Q: What does HSE give for the Ag2GeS3 (010) surface in Imm2 (11.6 Å film)?
A: The calculated E_gap is 1.2 eV.
In experiments on bulk Ag2GeS3 (Cmc21), the band gap is 1.98 eV (optical absorption edge).

Task: estimate the SevenNet-0 (machine-learned potential) result for AgZn2GaO4 in I-42m.
Answer: mean atomic volume 13 A^3/atom

Task: estimate the TPSS result for CoNi in P-6m2.
Answer: mean atomic volume 11 A^3/atom

Q: What does r²SCAN give for Na2NiPbO4 in P2/m?
A: The calculated largest eigenvalue gap in the neighborhood of the Fermi level is 0.828 eV and the calculated energy gap between occupied and unoccupied states is 0.828 eV.

Q: What does r²SCAN give for Ta substituting for Nb in ScNbAs in P4/nmm (1 in 8)?
A: The density of states within about 0.4 eV of the Fermi energy is 0.591 states/eV per atom.

Q: What does GGA-PBEsol give for HfTiSiGeO8 in Imm2?
A: The formation energy from the elements is -2.7 eV/atom.

Q: What does r2SCAN-L give for Pd3Ga in P63/mmc?
A: The formation energy from the elements is -0.4 eV/atom.

Task: estimate the GGA-PBEsol result for La4Pd3Rh in Cm.
Answer: mean atomic volume 24 A^3/atom